First-principles data

Task: estimate the EAM (force field) result for MoW<sub>6</sub>Ta (P2/m).
Answer: bulk modulus B 287 GPa

Q: What does PET-OMat-S+D3(BJ) (machine-learned potential) give for Al2PAs (Pmn21)?
A: The bulk modulus B is 81 GPa.

Q: What does SevenNet-l3i5 (machine-learned potential) give for PbLi<sub>2</sub>TeO<sub>6</sub> (R3)?
A: The bulk modulus B is 98 GPa.

Task: estimate the SevenNet-l3i5 (machine-learned potential) result for Ru<sub>2</sub>LaRbO<sub>6</sub> (P4/mmm).
Answer: bulk modulus B 168 GPa

Task: estimate the PBE result for Pd (Fm-3m).
Answer: bulk modulus B 172 GPa
In experiments on it, the bulk modulus is 180.8 GPa (300 K).

Task: estimate the PBE result for Al<sub>3</sub>NPAs (P3m1).
Answer: bulk modulus B 90 GPa

Task: estimate the PET-MAD-S 1.6 (machine-learned potential) result for Zr<sub>5</sub>HfN<sub>6</sub> (Cm).
Answer: bulk modulus B 239 GPa

Q: What does GFN1-xTB (tight binding) give for diamond cubic silicon?
A: The bulk modulus B is 84 GPa.
In experiments on it, the bulk modulus is 99 GPa (experimental reference value).

Q: What does PET-OMat-S (machine-learned potential) give for NbHf<sub>2</sub>CN<sub>2</sub> (Imm2)?
A: The bulk modulus B is 253 GPa.

Q: What does PBEsol give for ordered Ti<sub>0.5</sub>Hf<sub>0.5</sub>SnO<sub>4</sub> (P-1)?
A: The bulk modulus B is 208 GPa.

Task: estimate the MACE-MPA-0+D3(BJ) (machine-learned potential) result for ordered Hf<sub>0.5</sub>Zr<sub>0.5</sub>SnS<sub>4</sub> (C2/m).
Answer: bulk modulus B 53 GPa

Q: What does PBEsol give for hexagonal tungsten carbide (lattice parameters set to WN values)?
A: The bulk modulus B is 448 GPa.
In experiments on unstrained WC (WC-type (Bh), P-6m2), the bulk modulus is 384 GPa (given as compressive modulus).

Q: What does SevenNet-0 (machine-learned potential) give for Mg2Sb2O7 (C2/m)?
A: The bulk modulus B is 83 GPa.

Task: estimate the PET-OMAD-S (machine-learned potential) result for AuAg3 (Pm-3m) (on the lattice of AuZn3).
Answer: bulk modulus B 251 GPa

Task: estimate the LDA result for wurtzite InAs (P63mc).
Answer: bulk modulus B 60 GPa
Experiment gives InAs (zincblende, F-43m) a bulk modulus of 57.9 GPa.

Q: What does PET-OMAD-S (machine-learned potential) give for Al<sub>8</sub>LaBa (Cmmm)?
A: The bulk modulus B is 57 GPa.

Q: What does PBEsol give for InP (indium phosphide) (R-3m)?
A: The bulk modulus B is 59 GPa.
Measurements on InP (zincblende, F-43m) find a bulk modulus of 72 GPa.

Task: estimate the SevenNet-l3i5 (machine-learned potential) result for ordered HfGe<sub>0.5</sub>Si<sub>0.5</sub>O<sub>4</sub> (Cmm2).
Answer: bulk modulus B 213 GPa

Q: What does SevenNet-0 (machine-learned potential) give for ordered Hf<sub>0.5</sub>Zr<sub>0.5</sub>ReSi (P-62m)?
A: The bulk modulus B is 199 GPa.

Q: What does PET-OMat-S (machine-learned potential) give for ZrBrCl (P4/nmm)?
A: The bulk modulus B is 51 GPa.

Q: What does LDA give for Ga5P2As2Sb (I-4m2)?
A: The bulk modulus B is 75 GPa.

Q: What does LDA give for WO3 (P4/nmm)?
A: The bulk modulus B is 210 GPa.
When WO3 (P21/c) is measured, the bulk modulus is 27 GPa.

Task: estimate the Stillinger-Weber (force field) result for ordered Cd<sub>0.75</sub>Zn<sub>0.25</sub>Te (P-43m).
Answer: bulk modulus B 45 GPa

Task: estimate the SevenNet-l3i5 (machine-learned potential) result for ordered Sn<sub>0.25</sub>Ge<sub>0.125</sub>Si<sub>0.625</sub> (Pm).
Answer: bulk modulus B 71 GPa

Q: What does r2SCAN give for Al (Fm-3m)?
A: The bulk modulus B is 93 GPa.
Measurements on it find a bulk modulus of 70 GPa (typical value).

Q: What does AM05 give for Pt (Fm-3m)?
A: The bulk modulus B is 292 GPa.
When it is measured, the bulk modulus is 277 GPa (isothermal).

Task: estimate the PET-OMat-S (machine-learned potential) result for ordered Sc<sub>0.5</sub>In<sub>0.5</sub>N (P3m1) (at a pressure of 5 GPa).
Answer: bulk modulus B 147 GPa

Task: estimate the PBEsol result for bcc iron.
Answer: bulk modulus B 222 GPa
Experiment gives it a bulk modulus of 160 GPa (approximate value).

Q: What does MACE-MPA-0 (machine-learned potential) give for LaS (lanthanum monosulfide) (Fm-3m) (lattice parameters set to LaSe values)?
A: The bulk modulus B is 47 GPa.
Experimentally, unstrained LaS (Fm-3m) has a bulk modulus of 89 GPa (powder, synchrotron X-ray diffraction in a diamond anvil cell).

Q: What does PBE give for GaIn<sub>2</sub>As<sub>3</sub> (P3m1) (lattice parameters set to In<sub>2</sub>GaSb<sub>3</sub> values)?
A: The bulk modulus B is 14 GPa.

Task: estimate the GFN1-xTB (tight binding) result for InGaP2 (P3m1).
Answer: bulk modulus B 71 GPa

Task: estimate the SevenNet-0 (machine-learned potential) result for NiCs<sub>4</sub>As<sub>2</sub>Cl<sub>12</sub> (R-3m).
Answer: bulk modulus B 10 GPa